Q: What does r²SCAN give for quadruple perovskite YCu3Fe4O12(100) in Im-3, No. 204?
A: The specific surface energy is 1.39 J/m2.

Task: estimate the r²SCAN result for Be26NiSe27 in F-43m.
Answer: formation enthalpy -0.90 eV/atom

Task: estimate the r²SCAN result for HfCu4Al8(100) in I4/mmm, No. 139 (remark: on the HfAl4 side of (100), nearest to Al and Hf, at a higher saddle than the lowest, with the bond at 1.23 Å).
Answer: N2 dissociation TS energy (r2SCAN) 0.568 eV

Q: What does r²SCAN+rVV10 give for Hg4ZnTeSe4 in I-4m2, No. 119?
A: The contribution of {001} to the surface area of the equilibrium crystal shape (ECS) is 22.4 %.

Q: What does r²SCAN give for Zr3ON(001) in C2/m, No. 12?
A: The specific surface energy is 1.91 J/m2.

Q: What does the study of a defect (r²SCAN, against HSE06's band edges) give for interstitial Li in CdBe2Se3 in Fdd2, No. 43?
A: The defect formation energy E_f (EF at midgap, most favorable chemical potentials) is 1.02 eV and the interstitial formation energy at mid-gap (elemental reference) is -0.36 eV.

Task: estimate the r²SCAN+U result for a neutral Cr monovacancy in orthorhombic YCrO3.
Answer: vacancy-induced change in total magnetic moment 0.00 Bohr magnetons

Task: estimate the r²SCAN result for BaW2O6 in C2/m.
Answer: separation between the STH level and the top of the valence band 1.51 eV and self-trapping energy EST of a hole 0.698 eV

Task: estimate the r²SCAN+U result for Ca3FeAlZr2SiO12 in I-42d, No. 122.
Answer: bulk elastic modulus 133 GPa

Task: estimate the r²SCAN result for calcite-type NaNO3.
Answer: V/N 12.2 A^3/atom
In experiments on it, the volume is 12.50 Å³/atom (diffraction).

Q: What does r²SCAN give for Ta11In4(001) in P2/m, No. 10 (remark: on the first side of (001), with the saddle 0.60 eV below the gas)?
A: The kinetic barrier to dissociative adsorption of H2 gas with the r2SCAN meta-GGA is 0 eV.

Task: estimate the r²SCAN result for GaRuO4 in I41md, No. 109.
Answer: calculated direct gap Eg^dir 0.15 eV